Task: estimate the DFT (PBE) result for AgSbSeTe (space group P3m1) ((0001) in-plane biaxial strain of -1%) (remark: without LO-TO splitting).
Answer: top optical phonon 151 cm-1

Experiment gives unstrained In2S3 (R-3c) a volume of 21.83 Å³/atom (diffraction).
Q: What does DFT (PBEsol) give for corundum-type In2S3 ((11-20) in-plane biaxial strain of -1.5%)?
A: The volume is 22 Å³/atom.

Q: What does r2SCAN meta-GGA give for CdGa2SnO6 (space group P-6m2) (lattice fixed to that of CdIn2SnO6)?
A: The mean distance to the nearest neighbour is 2.070 Å and the mean distance from the Ga site to its 6 nearest neighbours is 2.253 Å.

Experiment gives unstrained Cu2HgI4 (I-42m) a volume of 32.45 Å³/atom (diffraction).
Q: What does DFT (PBE) give for tetragonal Cu2HgI4 (-1.2% axial strain in the [110] direction)?
A: The volume is 35 Å³/atom.